Compound, Symmetry, Method, Volume [Å³/atom], lab value
Ba3Ni2P4, C2/m, DFT (r2SCAN), 23.9, -
Zr2V4Ge3C3, C2/c, DFT (r2SCAN), 13.1, -
monoclinic lithium neodymium tetraphosphate, C2/c, DFT (r2SCAN), 12.8, volume = 12.70 Å³/atom (diffraction)
monoclinic ScHfSe₃, C2/m, DFT (r2SCAN), 23.4, -
triclinic V₄O₃F₉, P1, r2SCAN+U, 12.5, -
orthorhombic La₂Pd₃Ga₂, Cmcm, DFT (r2SCAN), 21.2, -
orthorhombic BaAg₂Zn₃, Cmcm, DFT (r2SCAN), 21.4, -
tetragonal La₂CoPtN, P4/mmm, DFT (r2SCAN), 19.8, -
Sc2CoGa8, P4/mmm, DFT (r2SCAN), 16.1, -
monoclinic GdOs₃O₉, P2₁/m, DFT (r2SCAN), 11.9, -
triclinic Hg₄InBr, P-1, DFT (r2SCAN), 29.8, -
tetragonal MgMn₄Rh₅, P4/mmm, DFT (r2SCAN), 14.0, -
orthorhombic Na₂PtTe₂, Cmc2₁, r2SCAN+rVV10, 26.8, -
tetragonal U₂AuSb₄, P-4m2, r2SCAN+rVV10, 26.5, -
orthorhombic Y₂InN, Cmcm, DFT (r2SCAN), 20.5, -
orthorhombic Sr₂YBiCu₂O₇, Ima2, DFT (r2SCAN), 13.8, -